## cubic perovskite TlMnCl3
r2SCAN+U+rVV10 results
atomic volume: 24.8 A^3/atom

## PtI4 [C2/c]
rev-vdW-DF2 results
atomic volume: 34.5 A^3/atom
observed: PtI4 (Pbca): volume 34.80 Å³/atom (diffraction)

## BaHg2O2 [C2/m, monoclinic]
r2SCAN+rVV10 results
atomic volume: 24.5 A^3/atom

## NaCl-type ThGe
r2SCAN+rVV10 results
atomic volume: 28.0 A^3/atom
observed: volume 27.63 Å³/atom (diffraction)

## delafossite CuAlO2 [R-3m, rhombohedral]
vdW-DF-cx results
atomic volume: 10.0 A^3/atom
observed: volume 10.04 Å³/atom (diffraction)

## LiPdH [P4/mmm, tetragonal]
r2SCAN results
atomic volume: 10.1 A^3/atom

## Cs4Zr3Se14 [C2/c]
r2SCAN+rVV10 results
atomic volume: 32.6 A^3/atom
observed: volume 31.93 Å³/atom (153 K, diffraction)

## CsAlGeSe4 [I-4, tetragonal]
r2SCAN+rVV10 results
atomic volume: 31.3 A^3/atom

## HfTc2Sb [Fm-3m, cubic]
r2SCAN results
atomic volume: 16.8 A^3/atom

## LaMgCu2 [P6_3/mmc, hexagonal]
r2SCAN results
atomic volume: 20.9 A^3/atom

## KTaOBr4 [C2, monoclinic]
HSE06+D3 results
atomic volume: 26.1 A^3/atom

## CuGaSi2As4 [I-42m, tetragonal]
r2SCAN results
atomic volume: 21.1 A^3/atom

## TlSbS2 [R-3m]
vdW-DF-cx results
atomic volume: 25.2 A^3/atom
observed: TlSbS2 (P-1): volume 26.66 Å³/atom (diffraction)

## V3Sn [Pm-3n, cubic]
r2SCAN results
atomic volume: 15.9 A^3/atom
observed: volume 15.44 Å³/atom (diffraction)

## AuSnSb7 [P3m1]
r2SCAN results
atomic volume: 29.1 A^3/atom

## ScNiIr6 [Fm-3m, cubic]
PBEsol results
atomic volume: 14.0 A^3/atom